{"formula": "InAl2P2N", "sg": "I-4m2, #119", "xc": "r2SCAN", "ρ_calc [g cm⁻³]": 3.811, "mean nearest-neighbour distance [Å]": 2.205, "a-axis length [Å]": 3.732, "length of lattice vector c [Å]": 15.32, "average distance from the N site to its 4 nearest neighbors [Å]": 2.038}
{"formula": "PtS", "sg": "P42/m", "case": "-4.5% uniaxial strain along [110]", "xc": "PBEsol", "cell volume per atom [Å³ per atom]": 16.6, "observed": "unstrained PtS (P42/mmc): volume = 18.36 Å³/atom (diffraction)"}
{"formula": "NbNi6Si", "sg": "P-6m2, #187", "xc": "r2SCAN+rVV10", "remark": "doubtful: it includes the strain energy of another functional's geometry", "heat of formation [eV per atom]": -0.28}
{"formula": "Na3LiSr2O4", "sg": "Cm, #8", "case": "under biaxial strain of +1% in the (100) plane", "xc": "r2SCAN", "remark": "without LO-TO splitting", "maximum zone-center phonon frequency (no LO-TO splitting) [1/cm]": 468}
{"formula": "Sr3Bi2", "sg": "P-3m1", "xc": "PBEsol", "remark": "without LO-TO splitting", "maximum zone-center phonon frequency (no LO-TO splitting) [1/cm]": 119}
{"formula": "ZnBiTe", "sg": "Pmn21, #31", "xc": "r2SCAN", "heat of formation [eV per atom]": -0.05}
{"formula": "Cd3Zn2Se2Te3", "sg": "R3m, #160", "case": "under biaxial strain of +1.5% in the (0001) plane", "xc": "HSE06", "calculated min. direct gap [eV]": 1.238, "strain energy [meV/atom]": 3.635, "average of the two in-plane principal stresses (tension taken as positive) [GPa]": 1.264}
{"formula": "Lu2O2Te", "sg": "P-3m1, #164", "case": "under biaxial strain of +1% in the (10-10) plane", "xc": "PET-OMat-S (machine-learned potential)", "strain energy [meV/atom]": 2.449, "average of the two in-plane principal stresses (tension taken as positive) [GPa]": 2.093}
{"formula": "TiB3N4", "sg": "Pm, #6", "xc": "PET-MAD-S 1.6 (machine-learned potential)", "cell volume per atom [Å³ per atom]": 7.8}
{"formula": "Ag2CuAl", "sg": "Pmmm", "xc": "MACE-MPA-0 (machine-learned potential)", "bulk elastic modulus [GPa]": 94}
{"formula": "Ga2AlB2N5", "sg": "R3m, #160", "xc": "r2SCAN0+SOC", "calculated band gap [eV]": 5.15}
{"formula": "Nb5Mn", "sg": "Cmmm, #65", "xc": "MACE-MPA-0 (machine-learned potential)", "remark": "without LO-TO splitting", "maximum zone-center phonon frequency (no LO-TO splitting) [1/cm]": 244}